{"formula": "cubic perovskite KNiF₃", "xc": "HSEsol", "highest spin magnetic moment among all atomic sites [Bohr magnetons]": 1.762, "lab value": "ordered moment 2.2 μB (perovskite, for Ni)"}
{"formula": "ZrS₂", "sg": "P4₂/nmc, No. 137", "xc": "PET-OMat-S (machine-learned potential)", "remark": "doubtful: it includes the strain energy of another functional's geometry", "formation energy per atom [eV per atom]": -1.3, "lab value": "ZrS2 (P-3m1): formation enthalpy -576.9 kJ/mol (at 298 K)"}
{"formula": "ordered InP₀.₅As₀.₅", "sg": "Cm, No. 8", "xc": "PET-OMat-S+D3(BJ) (machine-learned potential)", "formation energy per atom [eV per atom]": -0.2}
{"formula": "rhombohedral AlF₃", "xc": "DFT (r2SCAN)", "calculated Eg (direct) [eV]": 9.101, "lab value": "band gap 11.0 eV (approximate value)"}
{"formula": "Cu2SeTe", "sg": "P-6m2", "case": "+1.6% uniaxial strain along [0001], other dimensions held", "xc": "DFT (PBEsol)", "DOS within ~0.2 eV of EF [states/eV per atom]": 0.554, "average vF [10⁵ m/s]": 6.690, "energy relative to the unstrained structure [meV per atom]": 1.659, "axial stress under uniaxial loading (tensile positive) [GPa]": 1.850}
{"formula": "zeta-FeZn₁₃", "xc": "DFT (PBEsol)", "shortest center-to-vertex distance in the Fe coordination polyhedron [Å]": 2.506, "distance from Fe to its farthest first-shell neighbor [Å]": 2.552}
{"formula": "ZnSiN₂", "sg": "R3m, No. 160", "xc": "DFT (PBEsol)", "effective mass of electrons [m_e]": 0.22}
{"formula": "In6GeSSe4", "case": "sheet", "xc": "PBE+D3(BJ)", "DOS within ~0.2 eV of EF [states/eV per atom]": 0.154}
{"formula": "spinel MnTi₂O₄", "case": "+3% strain along [001], no Poisson relaxation", "xc": "DFT (PBEsol)", "average nearest-neighbor distance [Å]": 2.017, "shortest center-to-vertex distance in the Mn coordination polyhedron [Å]": 2.004, "distance from Mn to its farthest first-shell neighbor [Å]": 2.004}
{"formula": "L12 Ni3Ge", "sg": "Pm-3m", "xc": "DFT (r2SCAN)", "average vF [10⁵ m/s]": 1.664}
{"formula": "ZnRuP2", "sg": "R3m", "xc": "DFT (PBEsol)", "average volume per atom [Å3/atom]": 18}
{"formula": "K2TeOF4", "sg": "Cmcm", "case": "at 10 GPa", "xc": "DFT (r2SCAN)", "a-axis lattice constant [Å]": 5.988, "lattice parameter b [Å]": 11.93, "lattice parameter c [Å]": 6.245, "density [g cm⁻³]": 4.432, "average nearest-neighbor distance [Å]": 2.112, "shortest center-to-vertex distance in the F coordination polyhedron [Å]": 2.039, "lab value": "K2TeOF4 (Cmcm): a = 6.3, b = 13.989, c = 6.517 Å (diffraction, on the paper's own axes)"}